{"formula": "Ni3Cu3Sn2", "sg": "Pmm2", "case": "+2.4% equibiaxial strain in (001)", "xc": "DFT-LDA", "volume [Å³ per atom]": 12.9}
{"formula": "AlN", "sg": "F-43m", "xc": "PBEsol+D3(BJ)", "volume [Å³ per atom]": 10.4, "measured": "AlN (P63mc): volume 10.43 Å³/atom (diffraction)"}
{"formula": "Cd2BiCl", "sg": "R-3m", "xc": "GGA-PBE", "volume [Å³ per atom]": 29.2}
{"formula": "VS2", "sg": "P63mc", "xc": "rev-vdW-DF2", "volume [Å³ per atom]": 16.9}
{"formula": "ordered Ba0.5Sr0.5Ti0.5Zr0.5O3", "sg": "F-43m", "case": "-1.6% equibiaxial strain in (001)", "xc": "rigid-ion Morse (force field)", "volume [Å³ per atom]": 13.2}
{"formula": "Y2Zr3Al3", "sg": "Amm2", "xc": "GGA-PBE", "volume [Å³ per atom]": 22.6}
{"formula": "ordered ScIn0.5Ga0.5O3", "sg": "R3", "xc": "PET-OMat-S (machine-learned potential)", "volume [Å³ per atom]": 11.8}
{"formula": "LaIn3", "sg": "Pm-3m", "xc": "r²SCAN", "volume [Å³ per atom]": 27.1}
{"formula": "MgSnZn2O4", "sg": "P-42m", "case": "ε_[001] = -1.6%, uniaxial", "xc": "GGA-PBEsol", "volume [Å³ per atom]": 13.4}
{"formula": "ordered CsPbCl1.5Br1.5", "sg": "P-4m2", "xc": "PET-MAD-S 1.6 (machine-learned potential)", "volume [Å³ per atom]": 39.3}
{"formula": "SnSi3CGe3", "sg": "Pmm2", "xc": "GFN1-xTB (tight binding)", "volume [Å³ per atom]": 20.1}
{"formula": "H2Mg2SiO5", "sg": "Imm2", "case": "+2% biaxial strain in the (001) plane", "xc": "r²SCAN", "volume [Å³ per atom]": 11.7}